{"compound": "BiGa2N3", "space_group": "#8", "system": "keeping the InGa2N3 lattice", "method": "r2SCAN", "calculated smallest direct gap [eV]": 0.847}
{"compound": "2H-AgInO2", "space_group": "P63/mmc", "measured": "AgInO2 (3-layer polytype, R-3m): smallest direct gap = 3.0 eV (powder, diffuse reflectance)", "method": "PBE", "calculated smallest direct gap [eV]": 1.067}
{"compound": "CsNaSnF6", "space_group": "#156", "method": "r2SCAN", "calculated smallest direct gap [eV]": 6.176}
{"compound": "Cd3F2Br2Cl2", "space_group": "#69", "system": "-0.5% [001] uniaxial strain", "method": "LDA", "calculated smallest direct gap [eV]": 2.140}
{"compound": "Zn2Sn3O8", "space_group": "C2/m", "method": "HSE06@PBE", "calculated smallest direct gap [eV]": 3.204}
{"compound": "Cs2LiBiCl6", "space_group": "#123", "method": "LDA", "calculated smallest direct gap [eV]": 1.245}
{"compound": "Ga5AlN6", "space_group": "P3m1", "system": "-1.2% biaxial strain in the (0001) plane", "method": "GW (G₀W₀@PBE)", "calculated smallest direct gap [eV]": 3.481}
{"compound": "HAlO2", "space_group": "#31", "method": "r2SCAN", "calculated smallest direct gap [eV]": 6.941}
{"compound": "CsRbF2", "space_group": "R-3m", "method": "PBE", "calculated smallest direct gap [eV]": 5.525}
{"compound": "CuBiSCl2", "space_group": "#63", "measured": "band gap = 1.25 eV (orthorhombic Cmcm, powder, UV-vis-NIR diffuse reflectance)", "method": "GW (G₀W₀@PBE)", "calculated smallest direct gap [eV]": 1.208}
{"compound": "LaRbO2", "space_group": "#166", "system": "10 GPa", "method": "AM05", "calculated smallest direct gap [eV]": 1.459}
{"compound": "TiGeO4", "space_group": "Cmmm", "method": "PBEsol", "calculated smallest direct gap [eV]": 1.149}
{"compound": "wurtzite cadmium telluride", "space_group": "#186", "measured": "CdTe (P63mc): band gap = 1.47 eV (film, UV-Vis absorption)", "method": "PBE", "calculated smallest direct gap [eV]": 0.676}
{"compound": "LN-type zinc metastannate", "measured": "band gap = 3.4 eV", "method": "B3LYP", "calculated smallest direct gap [eV]": 3.341}
{"compound": "Ba2BiTaO6", "space_group": "#148", "measured": "Ba2BiTaO6 (R-3): band gap = 3.2 eV (film, 40 nm, optical absorption)", "method": "PBE", "calculated smallest direct gap [eV]": 2.513}
{"compound": "Al2AsBi", "space_group": "#156", "method": "r2SCAN", "calculated smallest direct gap [eV]": 0.196}
{"compound": "double perovskite Cs2AgInBr6", "space_group": "Fm-3m", "measured": "optical gap = 2.36 eV (powder, diffuse reflectance)", "method": "PBE", "calculated smallest direct gap [eV]": 0.219}
{"compound": "double perovskite strontium magnesium tungstate", "space_group": "#87", "system": "biaxial ε_∥ = -1.2%, (001) plane", "measured": "unstrained Sr2MgWO6 (I4/m): optical gap = 3.6 eV (at room temperature, from the onset of optical absorption)", "method": "PBE0@PBE", "calculated smallest direct gap [eV]": 5.515}
{"compound": "clinoenstatite-type magnesium metagermanate", "system": "keeping the MgSiO3 lattice", "measured": "unstrained MgGeO3 (Pbca): optical gap = 5.68 eV (polycrystal, 295 K, diffuse reflectance)", "method": "PBE", "calculated smallest direct gap [eV]": 3.500}
{"compound": "Sc3InAl2N6", "space_group": "#8", "system": "biaxial ε_∥ = -0.75%, (001) plane", "method": "HSEsol", "calculated smallest direct gap [eV]": 2.281}
{"compound": "AgI", "space_group": "Fm-3m", "measured": "AgI (wurtzite, P63mc): band gap = 2.8 eV (300 K)", "method": "HSE06@PBE", "calculated smallest direct gap [eV]": 3.580}
{"compound": "SnCdO2", "space_group": "#99", "method": "r²SCAN+D3(BJ)", "calculated smallest direct gap [eV]": 1.276}
{"compound": "SrCaNCl", "space_group": "#160", "system": "biaxial ε_∥ = +3.6%, (0001) plane", "method": "PBEsol", "calculated smallest direct gap [eV]": 2.178}
{"compound": "cubic rubidium zinc fluoride", "system": "+2% equibiaxial strain in (110), other strain components zero", "method": "GW (G₀W₀@LDA)", "calculated smallest direct gap [eV]": 8.416}
{"compound": "strontium cerate (SrCeO3)", "space_group": "#156", "system": "+2.4% equibiaxial strain in (0001), other strain components zero", "method": "r2SCAN", "calculated smallest direct gap [eV]": 2.067}
{"compound": "cubic CsGeBr3", "space_group": "Pm-3m", "method": "AM05", "calculated smallest direct gap [eV]": 0.481}
{"compound": "Ru4GeSi3", "space_group": "R3", "method": "r²SCAN+rVV10", "calculated smallest direct gap [eV]": 0.360}
{"compound": "HZO (HfZrO4)", "space_group": "#123", "method": "LDA (VWN)", "calculated smallest direct gap [eV]": 3.208}
{"compound": "MgPbO2", "space_group": "#99", "system": "keeping the MgSnO2 lattice", "method": "HSE06@PBE", "calculated smallest direct gap [eV]": 2.910}
{"compound": "InGa2AlP4", "space_group": "#8", "system": "biaxial ε_∥ = -2%, (010) plane", "method": "HSE06@PBE", "calculated smallest direct gap [eV]": 2.225}
{"compound": "Ca2SnZrO6", "space_group": "Fm-3m", "system": "on the lattice of Pb2SnZrO6", "method": "r2SCAN", "calculated smallest direct gap [eV]": 4.240}
{"compound": "In6S2Se3Te4", "space_group": "#8", "method": "PBE+D3", "remark": "doubtful: the gap is so narrow that the bands may be crossed or inverted", "calculated smallest direct gap [eV]": 0.162}